## ordered Ta0.5Nb0.5As0.5P0.5 (space group Imm2, orthorhombic), neutral niobium vacancy, 36-atom simulation cell
DFT (PBE) results
density of states N(E) averaged over approximately EF ± 0.4 eV: 0.397 states/eV per atom

## Sr2TaTiO6 (strontium tantalum titanium oxide) (space group Fm-3m, cubic)
revPBE results
formation energy: -2.99 eV atom⁻¹

## ThCr2Si2-type BaCo2As2 (space group I4/mmm)
DFT (PBE) results
a-axis length: 3.972 Å
c-axis lattice parameter: 12.58 Å
measured: a = 3.954, c = 12.641 Å (ThCr2Si2-type body-centered tetragonal, 300 K, powder XRD)

## Ta2F (tantalum fluoride) (space group Fmmm, orthorhombic), sulfur on the fluorine site, 1 out of 12
r2SCAN meta-GGA results
a-axis length: 3.373 Å
b-axis lattice constant: 4.349 Å
c-axis lattice parameter: 13.21 Å
average bond length at the dopant site (2 nearest neighbors): 2.282 Å
relative change in volume per atom: 1.172 %

## NbP (space group I41md), (110) surface, 5.9 Å film
DFT (PBEsol) results
workfunction: 3.87 eV

## BaSr (space group Pm-3m)
r2SCAN meta-GGA results
density of states N(E) averaged over approximately EF ± 0.4 eV: 1.498 states/eV per atom
arithmetic mean of the Voigt and Reuss shear moduli: 5.16 GPa
E_Hill: 13.14 GPa
ΔH_mix from the Im-3m end members Sr and Ba: 5.854 meV atom⁻¹
ν_VRH: 0.273

## Bi3Sb2AsSe3Te6, sheet
r2SCAN meta-GGA results
ΔE_mix vs. isostructural 2D BiSbSeTe2 and 2D BiAsSeTe2: 9.848 meV atom⁻¹

## Cl1 Hf2 P1 S2 (space group Pm, monoclinic)
HSE06@PBE results
calculated direct band gap: 1.080 eV

## Zr3Cu3AuPb2 intermetallic (space group P-62m, hexagonal)
SevenNet-l3i5 (machine-learned potential) results
C44: 25.96 GPa
highest phonon frequency at q = 0 for the cell used in the calculation: 212.0 cm^-1

## Ni2MnGa intermetallic (space group I4/mmm, tetragonal), (100) surface plane, 7.5 Å slab
r2SCAN meta-GGA results
workfunction: 4.45 eV

## Be2Cd2HgTe5 (beryllium cadmium mercury telluride) (space group R3m, rhombohedral), (11-20) surface plane, 6.4 Å slab
PET-OMAD-S (machine-learned potential) results
E_surf: 0.22 J/m²

## PtCuGaAs (platinum copper gallium arsenide) (space group P3m1, trigonal), (11-20) surface plane, 3.8 Å slab
DFT (PBEsol) results
density of states N(E) averaged over approximately EF ± 0.2 eV: 0.540 states/eV per atom

## YSc3InN5 (yttrium scandium indium nitride) (space group I4mm, tetragonal), (110) surface plane, 6.9 Å slab
DFT (PBEsol) results
electron affinity: 2.73 eV

## Sn2Pb3Ge5 (tin lead germanide) (space group C2, monoclinic)
DFT (PBEsol) results
density of states N(E) averaged over approximately EF ± 0.4 eV: 0.138 states/eV per atom

## hcp elemental magnesium (space group P6_3/mmc, hexagonal), (10-10) surface plane, 22.0 Å slab
PBE+D3(BJ) results
workfunction: 3.72 eV
measured: Mg (P63/mmc): work function 3.61 eV (contact potential difference)

## boron nitride (BN) (space group P-6m2, hexagonal), 2D sheet, number of layers: 2
DFT-LDA results
cleavage energy Ecl: 0.19 J/m²

## Ga5PAs4 (space group R3m), (11-20) surface, 7.9 Å film
optB88-vdW results
electron affinity: 4.14 eV

## C15 RbBi2, potassium on the rubidium site, 1 out of 8
revPBE+D3(BJ) results
remark: doubtful
density of states N(E) averaged over approximately EF ± 0.4 eV: 0.419 states/eV per atom

## rock-salt lithium chloride (space group Fm-3m, cubic), (110) surface plane, 10.7 Å slab
DFT (PBEsol) results
calculated bandgap: 5.19 eV
measured: bulk LiCl (Fm-3m): band gap 9.4 eV

## ordered CdSe0.625Te0.375 (space group Cm, monoclinic), neutral selenium vacancy (site 3 of 5), pure-element reservoirs, 32-atom supercell
PET-OMAD-S (machine-learned potential) results
E_form: 2.53 eV

## Ag3 Cu1 O1 S1 (space group R3m, rhombohedral)
MACE-MPA-0 (machine-learned potential) results
bulk modulus B: 60 GPa

## brucite-type H2FeO2, 2D sheet, number of layers: 2
rev-vdW-DF2 results
workfunction: 2.07 eV

## rhombohedral tetraaluminium tricarbide, germanium on the aluminum site (site 2 of 2), 1 out of 16
r2SCAN meta-GGA results
calculated widest band gap in the vicinity of the Fermi level: 1.005 eV
calculated HOMO-LUMO gap: 0.000 eV
measured: undoped Al4C3 (R-3m): band gap 3.0 eV (approximate value)

## Mn2Fe3 (space group C2/m), (100) surface, 3.5 Å film
DFT-LDA results
remark: doubtful
density of states N(E) averaged over approximately EF ± 0.2 eV: 1.849 states/eV per atom